Calculated properties

Formula  Symmetry  System  Method  Remark  Result  experiment
LaYO2  R-3m  at 3 GPa  PBEsol  without LO-TO splitting  highest zone-center phonon 584 cm⁻¹  -
HfPdAgAl  F-43m  at 5 GPa  PBEsol  -  density of states within about 0.2 eV of the Fermi level 0.383 states/eV per atom; mean Fermi velocity 5.259 10⁵ m/s  -
WPt3  Pmmm  -  r²SCAN  -  formation energy -0.24 eV per atom  -
ordered CaS0.5Se0.5  P4/mmm  (001) biaxial strain, ε = -1.5%  r²SCAN  -  strain normal to the (001) plane 0.524 %  -
ZrTiW4Mo6  C2/m  -  PET-OMat-S (machine-learned potential)  -  bulk modulus 231 GPa  -
Ga3InAs2Sb2  Pmm2  -  LDA+SOC  -  theoretical band gap 0.00 eV  -
In2Ga3P2As3  Imm2  +1% biaxial strain in the (001) plane  PET-MAD-S 1.6 (machine-learned potential)  -  volume 24.2 Å³ per atom  -
CaCu4Tl  F-43m  -  vdW-DF-C09  -  volume 15.5 Å³ per atom  -
SnGeO4  Pmmm  +3% uniaxial strain along [100]  MACE-MPA-0 (machine-learned potential)  -  lowest optical phonon at the zone centre (negative if imaginary) 91.94 cm⁻¹  -
Ca2ScTaO6  R-3  -  HSE06  -  theoretical smallest direct gap 5.354 eV  -
CS2  Cmce  -  rVV10  without LO-TO splitting  highest zone-center phonon 1508 cm⁻¹  highest zone-centre phonon = 1530 cm⁻¹ (ATR infrared)
MgCdSSe  R3m  -2.25% biaxial strain in the (0001) plane  HSE06  -  volume 25.1 Å³ per atom  -